Simulation summary

At the HISS level, antimony arsenide (SbAs) (space group R3m) (on the r2SCAN+rVV10 structure) shows a theoretical band-gap energy of 0.00 eV. Experimentally, it has a band gap of 0 eV (metallic, no gap). According to evGW0, cotunnite-type stannous chloride (on the r2SCAN+rVV10 structure) has a theoretical band-gap energy of 4.97 eV. Experiment gives SnCl2 (Pnma) a band gap of 3.9 eV. At the HSE06 with spin-orbit coupling level, InAlP₂ (indium aluminum phosphide) (space group I4̄2d) (on the r2SCAN structure) shows a theoretical band-gap energy of 2.33 eV. When Al0.5In0.5P (alloy, F-43m) is measured, the smallest direct gap is 2.69 eV (film, 5 K). According to OFR2, cadmium silicon phosphide (CdSiP₂) (space group I4̄2d) has a theoretical band-gap energy of 1.42 eV. Experiment gives it a band gap of 2.2 eV. According to PBE0, orthorhombic CaZrO3 (space group Pnma) has a theoretical band-gap energy of 6.43 eV. At the HSEsol level, perovskite KNiF3 (space group Pm-3m) shows a theoretical band-gap energy of 5.99 eV. As measured, it has a band gap of 6.2 eV (cubic perovskite, approximate value). At the r2SCAN0 level, α-lithium iron phosphate (on the r2SCAN+U structure) shows a theoretical band-gap energy of 5.36 eV. According to PBE, RbSc(SeO₃)₂ (space group P6₃mc) has a theoretical band-gap energy of 4.15 eV. When it is measured, the optical gap is 4.9 eV (298 K, UV-vis diffuse reflectance). According to B3LYP, BaEu₂ZnO₅ (barium europium zinc oxide) (space group Pnma) has a theoretical band-gap energy of 3.02 eV. At the AM05 level, Pb4V2O4(Se2O5)(SeO3)4 (space group Fdd2) shows a theoretical band-gap energy of 2.39 eV. At the r2SCANh level, ytterbium(II) chloride (YbCl₂) (space group Pbca) shows a theoretical band-gap energy of 2.51 eV. According to HISS, SrBi₂O₆ (strontium bismuth oxide) (space group P3̄1m) (on the r2SCAN structure) has a theoretical band-gap energy of 3.47 eV. In the lab, it shows an optical gap of 1.93 eV (diffuse reflectance). According to r2SCAN+D3, potassium nonahydridorhenate (K₂ReH₉) (space group P6̄2m) has a theoretical band-gap energy of 5.61 eV. According to B3LYP, CdI2-type titanium dichloride (remark: it relaxed far from the starting structure) has a theoretical band-gap energy of 3.03 eV. According to HSE06+D3, calcite-type gallium borate has a theoretical band-gap energy of 6.41 eV. At the B3LYP level, orthorhombic SrPbO3 (space group Pnma) (on the r2SCAN structure) shows a theoretical band-gap energy of 1.73 eV. In the lab, it shows a band gap of 1.76 eV (optical). At the PBE0 level, CdI2-type vanadium(II) chloride (space group P3̄m1) shows a theoretical band-gap energy of 5.13 eV. According to r2SCANh, NaCl-type lithium bromide has a theoretical band-gap energy of 6.49 eV. In the lab, it shows a band gap of 7.6 eV (NaCl structure). According to rVV10, xenotime terbium phosphate (remark: 4f levels left out) has a theoretical band-gap energy of 5.60 eV. According to r2SCAN, spinel tin nitride (space group Fd3̄m) has a theoretical band-gap energy of 0.91 eV. Experiment gives it a band gap of 1.55 eV (γ, spinel). According to RPBE, Ru₂Ge₃ (ruthenium germanide) (space group P4̄c2) has a theoretical band-gap energy of 0.37 eV. Experimentally, it has a band gap of 0.34 eV (tetragonal high-temperature phase, high-temperature phase, gap derived from resistivity, resistivity vs temperature). According to G0W0 from PBE, BiCdO2Cl (space group P21/m) (on the r2SCAN+rVV10 structure) has a theoretical band-gap energy of 4.36 eV. At the PBE0 level, CsCl-type cesium bromide (space group Pm3̄m) (on the r2SCAN+rVV10 structure) shows a theoretical band-gap energy of 6.48 eV. As measured, it has a band gap of 7.3 eV. According to HSE06+D3, chromium hexacarbonyl (CrC₆O₆) (space group Pnma) (remark: D3 may have made this false) has a theoretical band-gap energy of 4.81 eV.